dirubidium tetrachlorochromate in I4/mmm, no. 139
functional: HSE06
magnetization M: 0.57 μB per atom

cubic niobium stannide
functional: LDA
density of states N(E) averaged over approximately EF ± 0.4 eV: 1.186 states/eV per atom

β′-Mg₉Si₅, Bi dopant on a Si site (Bi(Si)) (site 3 of 3), 1 in 10
functional: rSCAN
density of states N(E) averaged over approximately EF ± 0.4 eV: 0.213 states/eV per atom

scandium monoarsenide, (001) slab, about 14 Å thick, with Y for the outermost Sc
functional: PBEsol
mean nearest-neighbour (NN) spacing: 2.700 angstrom
thickness t measured between outermost atomic centres: 11.24 angstrom
first-neighbor distance from a substitutional site to the film's host atoms: 2.711 angstrom

Zr₂CrZn in P4/mmm, no. 123, (110) surface plane, 6.9 Å film
functional: PBEsol+DMFT
largest long-lived d-shell local moment in the paramagnetic state: 3.036 Bohr magnetons
largest unscreened (instantaneous) d-shell local moment: 3.435 Bohr magnetons

GaAl5PAs5 in Pmm2, neutral As vacancy (site 3 of 5), 24-atom cell
functional: HSE06
calculated widest gap in the density of states around EF: 0.920 eV
calculated HOMO-LUMO energy gap ΔEHL: 0.000 eV

dicalcium cuprate in Immm, no. 71, (100) surface plane, 9.7 Å film
functional: r²SCAN
calculated band-gap energy: 0.00 eV
experimental value: bulk Ca2CuO3 (Immm): band gap 1.7 eV (electron spectroscopy)

Mg₃Y₃CuGe₂ in P6̄2m, no. 189, (101̄0) surface plane, 18.6 Å film
functional: WC
vacuum work function: 2.56 eV